Simulation summary

[MACE-MPA-0 (machine-learned potential)] ordered AlP0.25Sb0.25As0.5 (No. 82), biaxial ε∥ = +2.4%, (110) plane: strain-induced change in total energy = 11.83 meV atom⁻¹, average in-plane stress (tensile positive) = 3.195 GPa
[PET-OMat-S (machine-learned potential)] Mg2ScVO6 (Cc) (remark: without LO-TO splitting): highest Γ-point phonon frequency = 818 1/cm
[MACE-MPA-0 (machine-learned potential)] Si5Ge7 (Cm): volume = 22 Å^3/atom
[PBEsol] rock-salt ZrC: elastic-constant Debye temperature TD = 710.3 K; vs measured: Debye temperature 690 K (NaCl type, from elastic constants)
[MACE-MPA-0 (machine-learned potential)] TaWNbP3 (P3m1): G_Hill = 120.8 GPa, modulus of elasticity (Hill average) = 307.6 GPa, C11 = 338.1 GPa, C12 = 150.7 GPa, C13 = 159.0 GPa, C33 = 437.9 GPa
[PET-MAD-S 1.6 (machine-learned potential)] ordered In0.5Ga0.5Sb (No. 166): C44 = 40.90 GPa, Hill-averaged Poisson ratio = 0.312, polycrystalline longitudinal sound velocity = 3.489 km/s, transverse acoustic velocity vT in polycrystalline form = 1.823 km/s, elastic-constant Debye temperature TD = 205.5 K
[rev-vdW-DF2] CuBiSeCl2 (No. 63), biaxial ε∥ = +2.4%, (001) plane: calculated direct gap Eg,dir = 0.693 eV; vs measured: unstrained CuBiSeCl2 (Pnma): band gap 1.33 eV (powder, 300 K, diffuse reflectance)
[PET-OMat-S+D3(BJ) (machine-learned potential)] TiPtS4 (No. 10): heat of formation = -0.9 eV atom⁻¹
[AM05] ZrTa2C3 (P-3m1): electronic DOS in a window of about ±0.4 eV centered on the Fermi energy = 0.284 states/eV per atom
[PBE] 15R-SiC (R3m): volume = 10 Å^3/atom; vs measured: SiC (P3m1): volume 10.34 Å³/atom (diffraction)
[PBEsol] CdZnSnO4 (Imma), -1.6% biaxial strain in the (010) plane: distance from oxygen to the furthest atom in its first coordination sphere = 2.292 Å, lattice strain perpendicular to the (010) planes = 1.379 %
[SevenNet-0 (machine-learned potential)] HfO2 (No. 61), biaxially strained by +2.4% in the (001) plane, cell otherwise fixed: strain-induced change in total energy = 19.39 meV atom⁻¹, average in-plane stress (tensile positive) = 10.58 GPa
[HSEsol] PbCdSnH2 (No. 156): calculated band-gap energy = 0.0 eV
[PBE] Ta3N5 (Cmcm), +0.8% biaxial strain in the (001) plane: effective mass of electrons = 0.43 mₑ
[PET-MAD-S 1.6 (machine-learned potential)] ordered Sn0.2Si0.8C (No. 119): C44 = 188.3 GPa, Hill-averaged Poisson ratio = 0.190, Vickers hardness predicted by an empirical model = 22.91 GPa, polycrystalline longitudinal sound velocity = 9.662 km/s, transverse acoustic velocity vT in polycrystalline form = 5.976 km/s, elastic-constant Debye temperature TD = 872.3 K
[PBEsol] ordered Mg0.4Zn0.6O (No. 160): calculated band-gap energy = 1.3 eV; vs measured: Mg0.4Zn0.6O (alloy, wurtzite, P63mc): optical gap 4.35 eV (film, 298 K, direct-gap plot, excitonic edge, barrier layer, optical transmittance)